Compound; Space group; Method; Remark; Result; observed
Th3Be2Ge2C; R-3m; DFT-r2SCAN; -; heat of formation -0.64 eV/atom; -
CuLiP2O6; C2/c; DFT-HSE06; -; heat of formation -2.02 eV/atom; -
AsSeS; P3121; DFT-r2SCAN; -; cell volume per atom 30.1 Å³/atom; -
Mo4GaS8; F-43m; DFT-r2SCAN; -; "density ρ 5.03 g/cc; signed distance to the hull of all other phases (positive above) -12 meV per atom; cohesive energy 4.70 eV/atom"; -
Re2Cr3; I4/mmm; DFT-PBE; -; bulk modulus B 300 GPa; -
Sn5Rh3Y2; Cmc2_1; DFT-PBE; -; cell volume per atom 21.4 Å³/atom; volume = 20.57 Å³/atom (diffraction)
LiGeP; P6_3mc; rev-vdW-DF2; -; heat of formation -0.33 eV/atom; -
WZrNa2N4; I-4; G0W0 with the Bethe-Salpeter equation (from r2SCAN); estimated for the indirect exciton, with the direct one at 3.49 eV; computed Eg^opt (G0W0+BSE) 3.39 eV; -
AgPb2P2O8; P-1; DFT-r2SCAN; -; cell volume per atom 15.5 Å³/atom; -
AuCsO2; C2/c; DFT-r2SCAN; -; net magnetic moment μ 0.00 Bohr magnetons per atom; -
InCu4Mn; P6_3mc; DFT-r2SCAN; -; "largest site-resolved magnetic moment 4.20 μ_B; Js 0.60 T; unsigned degree of spin polarisation at EF 34 %; magnetic energy difference ΔE = E_other − EFM (lowest-energy other order) 50 meV per magnetic atom"; ordered moment = 4.5 μB (for Mn, at 22 K, by neutron diffraction)
Mn4Cu3LaO12; P-1; DFT-r2SCAN; -; net magnetic moment μ 0.50 Bohr magnetons per atom; -